{"compound": "cubic perovskite CsCdF₃", "system": "uniaxial strain ε = +2.4% along [001]", "method": "PBE+D3", "remark": "doubtful", "hole effective mass mh* harmonically averaged over directions [m_e]": 1.125}
{"compound": "RbV₃NbO₉", "space_group": "Pmn2₁", "method": "PBE+U", "length of lattice vector a [angstrom]": 3.886, "b-axis lattice constant [angstrom]": 6.367, "c [angstrom]": 15.14}
{"compound": "Ti₂CN", "space_group": "P4/mmm", "method": "LDA", "cell volume per atom [Å³ per atom]": 9}
{"compound": "Nb2SnO6", "space_group": "P-3m1", "system": "at 2 GPa", "measured": "Nb2SnO6 (C2/c) at ambient pressure: band gap = 2.3 eV", "method": "PBE0@PBE", "theoretical Eg [eV]": 2.9}
{"compound": "AlAsO₄", "space_group": "I-4", "system": "-3% strain along [001], no Poisson relaxation", "method": "PBEsol", "mean nearest-neighbor separation [angstrom]": 1.706, "shortest As nearest-neighbour distance [angstrom]": 1.696, "maximum first-shell bond length around arsenic [angstrom]": 1.696}
{"compound": "ordered Ga₀.₅Al₀.₅As", "space_group": "Pmn2₁", "method": "PET-OMat-S (machine-learned potential)", "cell volume per atom [Å³ per atom]": 24}
{"compound": "Co₂InSb", "space_group": "P2₁", "method": "PBE", "cell volume per atom [Å³ per atom]": 17}
{"compound": "HoCoAl", "space_group": "Amm2", "method": "PBE", "formation energy [eV/atom]": -0.4}
{"compound": "Li₂SbNbO₆", "space_group": "R-3", "system": "uniaxial strain ε = +2% along [11-20]", "method": "HSE06@PBE", "theoretical minimum direct band gap [eV]": 5.113}
{"compound": "OsSbSe", "space_group": "P2₁/c", "system": "biaxial ε∥ = +2.4%, (001) plane", "method": "PBEsol", "cell volume per atom [Å³ per atom]": 20}
{"compound": "AgCu₂Sn", "space_group": "Pm", "method": "PBE", "formation energy [eV/atom]": 0.0}
{"compound": "ordered In₀.₅Ga₀.₅Se", "space_group": "I4/mcm", "system": "uniaxial strain ε = +2.4% along [100]", "method": "PBE", "cell volume per atom [Å³ per atom]": 28}
{"compound": "Au₂Se₂Te", "system": "sheet", "method": "LDA", "remark": "doubtful", "DOS within ~0.2 eV of EF [states/eV per atom]": 0.567}
{"compound": "In2SeS", "space_group": "Cm", "method": "PBE+D3(BJ)", "energy per atom referenced to the Pm-ordered phase with 50% unlike pairs [meV/atom]": 1.198}
{"compound": "K₂TaVS₆", "space_group": "P4/mmm", "method": "SevenNet-0 (machine-learned potential)", "modulus of rigidity (Hill average) [GPa]": 29.74, "Young's modulus (Voigt–Reuss–Hill average) [GPa]": 77.64, "elastic stiffness constant C11 [GPa]": 126.0, "elastic stiffness constant C12 [GPa]": 40.51, "elastic stiffness constant C13 [GPa]": 40.01, "elastic stiffness constant C33 [GPa]": 107.3}
{"compound": "CuAu-type Ga₀.₅In₀.₅As", "system": "biaxial ε∥ = +1%, (001) plane", "method": "PET-OMat-S (machine-learned potential)", "total energy per atom referenced to zero strain [meV/atom]": 1.325, "average of the two in-plane principal stresses (tension taken as positive) [GPa]": 0.786}
{"compound": "alpha-quartz SiO2", "space_group": "P3221", "system": "-1.2% biaxial strain in the (0001) plane", "measured": "SiO2 (amorphous): electron mass = 0.5 m_e (film, tunnelling effective mass, thermally grown thin oxide, Fowler-Nordheim tunnelling)", "method": "r²SCAN", "electron effective mass m* [m_e]": 0.49}
{"compound": "Co₃Pd₂Ni₃", "space_group": "Pm", "system": "biaxial ε∥ = +2%, (001) plane", "method": "EAM (force field)", "total energy per atom referenced to zero strain [meV/atom]": 8.375, "average of the two in-plane principal stresses (tension taken as positive) [GPa]": 5.221}
{"compound": "TiSiO₄", "space_group": "P2", "method": "MACE-MPA-0 (machine-learned potential)", "incompressibility [GPa]": 20}
{"compound": "ordered In₀.₂₅Ga₀.₇₅As₀.₇₅Sb₀.₂₅", "space_group": "Pmm2", "method": "PET-OMat-S (machine-learned potential)", "modulus of rigidity (Hill average) [GPa]": 29.89, "Young's modulus (Voigt–Reuss–Hill average) [GPa]": 75.07, "polycrystalline Poisson's ratio ν (Hill average)": 0.256, "Vickers hardness (empirical model) [GPa]": 4.513, "longitudinal wave velocity of the polycrystalline aggregate [km s⁻¹]": 4.179, "polycrystalline transverse sound velocity [km s⁻¹]": 2.393}
{"compound": "AuO₂F₆", "space_group": "P-1", "system": "at 3 GPa", "method": "r2SCAN+D3(BJ)", "maximum first-shell bond length around oxygen [angstrom]": 1.163, "ΔV/V0 [%]": -8.445}
{"compound": "ordered LiTa₀.₅Nb₀.₅O₃", "space_group": "R3", "system": "biaxial ε∥ = +0.5%, (11-20) plane", "method": "CHGNet 0.3.0 (machine-learned potential)", "total energy per atom referenced to zero strain [meV/atom]": 0.328, "average of the two in-plane principal stresses (tension taken as positive) [GPa]": 0.930}
{"compound": "TaWMo2", "space_group": "P2/m", "system": "-2% biaxial strain in the (001) plane", "method": "PBE", "DOS within ~0.2 eV of EF [states/eV per atom]": 0.432, "⟨vF⟩ [10⁵ m/s]": 7.318, "total energy per atom referenced to zero strain [meV/atom]": 18.41, "average of the two in-plane principal stresses (tension taken as positive) [GPa]": -8.812}
{"compound": "Ta₂MoGa", "space_group": "Fm-3m", "method": "PET-OMat-S (machine-learned potential)", "formation energy [eV/atom]": 0.0}